Task: estimate the PBEsol result for ordered Ta0.25Nb0.75As0.5P0.5 (No. 8).
Answer: formation energy -0.89 eV/atom

Q: What does PBE give for TiZr (Pmmn)?
A: The density of states within about 0.2 eV of the Fermi energy is 1.124 states/eV per atom.

Task: estimate the MACE-MPA-0 (machine-learned potential) result for NaSbSe2 (No. 166).
Answer: average volume per atom 26.7 Å^3/atom

Q: What does rVV10 give for ordered Al1.5Ga1.5N2Sb (No. 156)?
A: The formation energy is -0.38 eV/atom.

Task: estimate the PBE+D3(BJ) result for MgAl2O4 (No. 74) (+2.4% equibiaxial strain in (010)).
Answer: calculated direct band gap 4.258 eV

Q: What does LDA+U give for rutile-type MnF2?
A: The maximum spin magnetic moment on a single atom is 4.641 Bohr magnetons.
In experiments on it, the ordered moment is 5 μB (rutile, for Mn).

Q: What does r2SCAN+rVV10 give for CaLa2TiO6 (R-3)?
A: The calculated direct band gap is 3.680 eV.

Task: estimate the r2SCAN+rVV10 result for δ-NbN.
Answer: average volume per atom 11.0 Å^3/atom
As measured, NbN (Fm-3m) has a volume of 10.47 Å³/atom (diffraction).

Q: What does r2SCAN give for YAlN2 (No. 12)?
A: The average Y-site bond length (6 nearest neighbors) is 2.391 Å.

Q: What does GW (G₀W₀@PBE) give for BiSbS2I2 (No. 31) (+1.5% strain along [100], no Poisson relaxation)?
A: The calculated energy gap is 2.19 eV.

Task: estimate the SevenNet-l3i5 (machine-learned potential) result for VCoSi (No. 216) (-2% equibiaxial strain in (001)).
Answer: average volume per atom 13.4 Å^3/atom
In experiments on unstrained VCoSi (Pnma), the volume is 12.23 Å³/atom (293 K, diffraction).

Q: What does CHGNet 0.3.0 (machine-learned potential) give for L10 PtZn (under 3 GPa pressure) (remark: doubtful: it relaxed to a cell whose proportions differ from the given one's by over 8%)?
A: The lowest ω_opt(Γ) (< 0 if imaginary) is 107.8 cm⁻¹.

Q: What does r2SCAN+D3(BJ) give for InTe (No. 12) (remark: doubtful: it includes the strain energy of another functional's geometry)?
A: The formation energy is -0.40 eV/atom.
As measured, InTe (I4/mcm) has a formation enthalpy of -0.373 eV/atom (298 K).

Task: estimate the PBE result for GeZnSSe (Pmm2).
Answer: average volume per atom 21.2 Å^3/atom

Q: What does RPBE give for Zn3As2 (No. 224) (under 3 GPa pressure)?
A: The average volume per atom is 20.6 Å^3/atom.
Experimentally, Zn3As2 (Pn-3m) at ambient pressure has a volume of 19.61 Å³/atom (diffraction).

Task: estimate the Stillinger-Weber (force field) result for ordered Cd0.5Zn0.5Se0.5Te0.5 (No. 160) (-1.2% equibiaxial strain in (10-10)).
Answer: lowest ω_opt(Γ) (< 0 if imaginary) 68.86 cm⁻¹